First-principles data

Compound & Symmetry & System & Functional & Remark & Result & experimental value \\
\hline
C2KN2Na & #26 & - & DFT (r2SCAN) & - & formation enthalpy -0.30 eV per atom & - \\
HfAl2Mn3 & P4/mmm & - & DFT (r2SCAN) & - & mean atomic volume 15.4 A^3/atom & - \\
BaIrO6Pd & #149 & -1.6% biaxial strain parallel to (0001) & DFT-PBEsol & - & mean atomic volume 14.7 A^3/atom & - \\
Co6Pd3Rh & #38 & - & BEEF-vdW & doubtful: it includes the strain energy of another functional's geometry & mixing energy relative to Rh2Co3 and Pd2Co3 in the I4/mmm structure 12.55 meV per atom & - \\
BeCd4Se5 & #82 & - & MS2 & - & hole effective mass mh* harmonically averaged over directions 0.288 mₑ & - \\
InGa3N2As2 & P3m1 & - & DFT (LDA) & doubtful: it includes the strain energy of another functional's geometry & formation enthalpy -0.07 eV per atom & - \\
Ru3Ta & #194 & - & DFT (r2SCAN) & without LO-TO splitting & highest optical phonon frequency at Γ 232 cm^-1 & - \\
Mg3Ni2Cu & Cmmm & - & r²SCAN+rVV10 & doubtful & electronic density of states near the Fermi level (within about 0.2 eV) 0.427 states/eV per atom & - \\
Bi2O6PbSn & #146 & - & hybrid DFT (HSE06) & - & mean atomic volume 16.2 A^3/atom & - \\
O5SSc2Sr3 & #123 & +2.25% biaxial strain parallel to (001) & M08-HX & - & theoretical smallest valence-to-conduction band gap at the same k-point 6.709 eV & - \\
Mo4CuGa & I422 & on the lattice of Ta4CuGa & DFT (r2SCAN) & - & ρλ figure of merit for c-axis transport 19.84 10⁻¹⁶ Ω m² & - \\
Al3As3Ga2P2 & #160 & - & DFT-PBEsol & - & hole effective mass mh* harmonically averaged over directions 0.207 mₑ; G_VRH 43.73 GPa; polycrystalline Young's modulus (Hill) 110.2 GPa; elastic stiffness c11 142.9 GPa; elastic stiffness c12 47.35 GPa & - \\
Ni2Si2Zr & #139 & -1.5% biaxial strain parallel to (110) & hybrid DFT (HSE06) & - & mean atomic volume 13.3 A^3/atom & unstrained Ni2Si2Zr (I4/mmm): volume = 13.61 Å³/atom (diffraction) \\
Br6MoNa2 & #148 & -1.5% axial strain in the [11-20] direction & rVV10 & without LO-TO splitting & highest optical phonon frequency at Γ 221 cm^-1 & - \\
IrZn2 & #225 & - & DFT-PBEsol & - & mean atomic volume 16.4 A^3/atom & - \\
F6K2MgZn & #225 & - & hybrid DFT (HSE06) & without LO-TO splitting & highest optical phonon frequency at Γ 516 cm^-1 & - \\
MnSi4 & #229 & at the lattice parameters of MnGe4 & DFT (r2SCAN) & doubtful; without LO-TO splitting & highest optical phonon frequency at Γ 334 cm^-1 & - \\
Cu2Se2Sr & #139 & - & optPBE-vdW & - & hole effective mass mh* harmonically averaged over directions 1.173 mₑ & - \\
Ca2CdSe6Zn3 & #156 & - & TASK & - & electron band mass 0.23 mₑ & - \\
antifluorite lithium oxide & - & - & PET-MAD-S 1.6 (machine-learned potential) & - & mean atomic volume 8.0 A^3/atom & volume = 8.18 Å³/atom (diffraction) \\
Be3CdSeTe3 & R3m & - & r²SCAN+rVV10 & - & hole effective mass mh* harmonically averaged over directions 0.380 mₑ & - \\
CSi5Y8 & #82 & -1.2% biaxial strain parallel to (001) & HSEsol & - & theoretical energy band gap 0.00 eV & - \\
Mg2O3Sr & #164 & - & DFT (LDA) & - & Debye temperature from elastic constants 630.7 K & - \\
SnGe3 & P3m1 & -1% uniaxial strain along [11-20] & DFT (LDA) & - & electronic density of states near the Fermi level (within about 0.2 eV) 0.098 states/eV per atom; strain energy 0.810 meV per atom; σ_uniaxial (tensile > 0) -1.003 GPa & - \\